Calculated properties

Formula; Symmetry; Case; Functional; Remark; Result; experiment
Al2SiO4(OH)2; Pnma; -; DFT (PBEsol); -; atomic volume 8 Å3/atom; -
BaTe4O9; C2/c; -; RPBE; of the electrons alone, at long wavelengths; "refractive index n 1.99; refractive index anisotropy (Δn) 0.260"; -
tetragonal NdVO4; -; -; DFT (PBE); the highest of several in any direction; ωLO(q → 0) 915 1/cm; -
Tl2SnS3; C2/m; -; rev-vdW-DF2; -; "unit cell dimension a 23.062 Å; lattice parameter b 3.885 Å; c-axis lattice parameter 7.399 Å; unit-cell angle β 93.63 °"; -
NaBrO3; P213; -; r2SCANh; -; theoretical minimum direct energy gap 6.19 eV; -
rock-salt KBr; Fm-3m; lattice parameters and atomic positions from r2SCAN+rVV10; hybrid DFT (HSE06); on the structure from r²SCAN+rVV10, of the electrons alone, at long wavelengths; "refractive index n 1.57; refractive index anisotropy (Δn) 0.000"; refractive index 1.5599 (at 589.3 nm, 293 K)
RbAuI3; C2/m; -; DFT (r2SCAN); -; E_form -0.8 eV/atom; -
cubic Laves phase LaAl2; -; -; optB88-vdW; -; atomic volume 22 Å3/atom; -
Rb4Ge(P2Se6)2; Pca21; -; optB88-vdW; -; atomic volume 30 Å3/atom; volume 30.18 Å³/atom (293 K, diffraction)
wurtzite ZnO; P63mc; -; vdW-DF2; -; bulk modulus B 116 GPa; bulk modulus 143 GPa (hexagonal, 293 K, polycrystal average from single-crystal data)
rock-salt TmTe; -; valence configuration includes 4f; BLYP; -; E_form -1.6 eV/atom; -
CoS2; Pa-3; -; B3LYP; -; theoretical VBM–CBM gap 1.0 eV; band gap 0 eV (a metal, no gap)
corundum-type Co4Nb2O9; -; -; r2SCAN0; -; E_form -2.4 eV/atom; -
GdFe3(BO3)4; R32; -; DFT (r2SCAN); -; atomic volume 10 Å3/atom; volume 9.87 Å³/atom (297 K, diffraction)
Nb2AlC MAX phase; P63/mmc; -; optB88-vdW; -; "elastic stiffness constant C33 289 GPa; elastic stiffness constant C44 137 GPa; elastic stiffness constant C66 108 GPa"; -
zinc-blende BP; F-43m; -; r2SCAN+rVV10; -; theoretical VBM–CBM gap 1.4 eV; band gap 2.1 eV